With vdW-DF, we obtain for ordered PbZnSe1.5Te0.5 (space group #6) an atomic volume of 32.2 Å³/atom. Calculations on omeiite (OsAs2) (space group #58) with PBE yield an atomic volume of 17.4 Å³/atom. Experimentally, OsAs2 (Pnnm) has a volume of 16.82 Å³/atom (diffraction).